{"formula": "BrOTi", "sg": "Pmmn", "xc": "hybrid DFT (HSE06)", "density of electronic states g(E) within roughly 0.2 eV on either side of the Fermi level [states/eV per atom]": 0.289}
{"formula": "Ag₃Hg", "sg": "Pm3̄m", "xc": "hybrid DFT (HSE06)", "density of electronic states g(E) within roughly 0.2 eV on either side of the Fermi level [states/eV per atom]": 0.221, "Fermi-surface average of vF [10⁵ m/s]": 15.34}
{"formula": "P₂ScTi", "sg": "R3̄m", "xc": "hybrid DFT (HSE06)", "density of electronic states g(E) within roughly 0.2 eV on either side of the Fermi level [states/eV per atom]": 0.405, "Fermi-surface average of vF [10⁵ m/s]": 5.768}
{"formula": "Ba5V4NiO15", "sg": "Cmmm", "xc": "PBE+U", "formation energy from the elements [eV/atom]": -2.7}
{"formula": "ferrocene (C₁₀H₁₀Fe)", "sg": "P2₁/c", "case": "at 4 GPa", "xc": "HSE06+D3(BJ)", "theoretical energy band gap [eV]": 5.0}
{"formula": "C₂GeMn₄Sc₂Si", "sg": "Amm2", "xc": "r2SCAN+rVV10", "formation energy from the elements [eV/atom]": -0.5}
{"formula": "CoFeLa₆Sn₂", "sg": "I4mm", "case": "-3% uniaxial strain along [100], other dimensions held", "xc": "SevenNet-l3i5 (machine-learned potential)", "remark": "doubtful", "strain energy per atom [meV per atom]": 6.429, "uniaxial normal stress (compression negative) [GPa]": -2.248}
{"formula": "GePu", "sg": "Pnma", "case": "+1.5% biaxial strain in the (100) plane, other dimensions held", "xc": "hybrid DFT (HSE06)", "net magnetization [μ_B/atom]": 2.9}
{"formula": "Co₂CuRu₂", "sg": "I4mm", "xc": "DFT (r2SCAN)", "remark": "doubtful", "shear modulus (VRH average) [GPa]": 95.97, "E_Hill [GPa]": 250.3, "stiffness matrix element C11 [GPa]": 339.5, "stiffness matrix element C12 [GPa]": 139.0, "stiffness matrix element C13 [GPa]": 183.1, "stiffness matrix element C33 [GPa]": 239.9}
{"formula": "Cr₅Ta", "sg": "Cmmm", "case": "on the lattice of VCr5", "xc": "HISS", "theoretical energy band gap [eV]": 0.0}
{"formula": "Cd₂Hg₂Se₅Zn", "sg": "I4̄m2", "case": "-1% uniaxial strain along [001]", "xc": "hybrid DFT (HSE06)", "theoretical lowest direct bandgap [eV]": 0.804, "strain energy per atom [meV per atom]": 0.294, "uniaxial normal stress (compression negative) [GPa]": -0.288}
{"formula": "Mn3SiTe4", "sg": "I-42m", "xc": "hybrid DFT (HSE06)", "remark": "not the ground state", "density of electronic states g(E) within roughly 0.2 eV on either side of the Fermi level [states/eV per atom]": 0.331, "DOS spin polarization near EF [%]": 0.66, "maximum site-projected spin moment [μ_B]": 4.416}
{"formula": "AlB₂P₃", "sg": "P6₃mc", "xc": "MS-B86bl", "volume [Å^3/atom]": 15}
{"formula": "AlAu₂Ti", "sg": "P4/mmm", "xc": "WC", "density of electronic states g(E) within roughly 0.2 eV on either side of the Fermi level [states/eV per atom]": 0.606, "Fermi-surface average of vF [10⁵ m/s]": 4.982, "DOS spin polarization near EF [%]": 6.43, "maximum site-projected spin moment [μ_B]": 0.598}
{"formula": "YGa3", "sg": "Pm-3m", "xc": "PET-MAD-S 1.6 (machine-learned potential)", "remark": "without LO-TO splitting", "highest-frequency Γ mode without LO–TO splitting [1/cm]": 195}
{"formula": "Ge2SnS2Te", "sg": "P-3m1", "xc": "DFT (r2SCAN)", "formation energy from the elements [eV/atom]": -0.2}
{"formula": "NpSb", "sg": "Fm-3m", "xc": "MACE-MPA-0 (machine-learned potential)", "volume [Å^3/atom]": 30, "observed": "volume = 30.58 Å³/atom (diffraction)"}
{"formula": "I₆In₂KY", "sg": "R3", "xc": "DFT (r2SCAN)", "hole eff. mass (directional harmonic avg.) [m0]": 0.988}
{"formula": "Eu₂GeSnZn₂", "sg": "P6̄m2", "xc": "hybrid DFT (HSE06)", "remark": "doubtful: it relaxed to a cell whose proportions differ from the given one's by over 8%", "density of electronic states g(E) within roughly 0.2 eV on either side of the Fermi level [states/eV per atom]": 0.153, "DOS spin polarization near EF [%]": 74.58, "shear modulus (VRH average) [GPa]": 34.45, "E_Hill [GPa]": 81.64, "stiffness matrix element C11 [GPa]": 117.1, "stiffness matrix element C12 [GPa]": 25.77}
{"formula": "HgSSeZn", "sg": "P3m1", "case": "on the lattice of CdHgSSe", "xc": "HSEsol", "theoretical energy band gap [eV]": 0.9}
{"formula": "Mn₂NbTe₆", "sg": "C2/m", "case": "-1.6% biaxial strain in the (010) plane", "xc": "r2SCAN+rVV10", "net magnetization [μ_B/atom]": 0.5}
{"formula": "Ca₂HfO₄", "sg": "I4/mmm", "xc": "SevenNet-0 (machine-learned potential)", "formation energy from the elements [eV/atom]": -3.2}
{"formula": "GaP₅Sc₂Y₂", "sg": "R3̄m", "xc": "PET-OMAD-S (machine-learned potential)", "formation energy from the elements [eV/atom]": -1.2}
{"formula": "HgSe₅Sn₄", "sg": "I4/m", "xc": "DFT (PBEsol)", "R at 589 nm [%]": 63.37, "589 nm refractive index": 4.361, "k at 589 nm": 4.345, "193 nm refractive index": 1.095, "k at 193 nm": 1.580}
{"formula": "Hg2BeSTe2", "sg": "I-4m2", "xc": "hybrid DFT (HSE06)", "theoretical lowest direct bandgap [eV]": 0.904}
{"formula": "NbPd₄Pt₂Zr", "sg": "P4/mmm", "xc": "DFT (PBEsol)", "density of electronic states g(E) within roughly 0.2 eV on either side of the Fermi level [states/eV per atom]": 0.915}
{"formula": "Ag₂PbPd₃", "sg": "Cmmm", "xc": "DFT (r2SCAN)", "formation energy from the elements [eV/atom]": -0.2}
{"formula": "CaPb₄Te₅", "sg": "I4/m", "xc": "PET-OMat-S (machine-learned potential)", "bulk modulus [GPa]": 39}
{"formula": "CaMgSb", "sg": "I4/mmm", "case": "-1% uniaxial strain along [001]", "xc": "DFT (PBEsol)", "density of electronic states g(E) within roughly 0.2 eV on either side of the Fermi level [states/eV per atom]": 0.258, "strain energy per atom [meV per atom]": 0.815, "uniaxial normal stress (compression negative) [GPa]": -0.961}
{"formula": "AlCo₄Mn₃", "sg": "Cmmm", "case": "+2.25% biaxial strain in the (001) plane, other dimensions held", "xc": "DFT (PBEsol)", "net magnetization [μ_B/atom]": 1.5}
{"formula": "BiCaCu", "sg": "P4/nmm", "xc": "PET-OMat-S (machine-learned potential)", "shear modulus (VRH average) [GPa]": 20.88, "E_Hill [GPa]": 54.00, "stiffness matrix element C11 [GPa]": 79.14, "stiffness matrix element C12 [GPa]": 22.16, "stiffness matrix element C13 [GPa]": 29.57, "stiffness matrix element C33 [GPa]": 71.15}
{"formula": "CoFeNiPt", "sg": "P2/m", "case": "+2% biaxial strain in the (100) plane", "xc": "DFT (PBEsol)", "maximum first-shell Co–neighbour separation r_max [angstrom]": 2.686, "perpendicular strain ε⊥ along the (100) normal [%]": -1.281}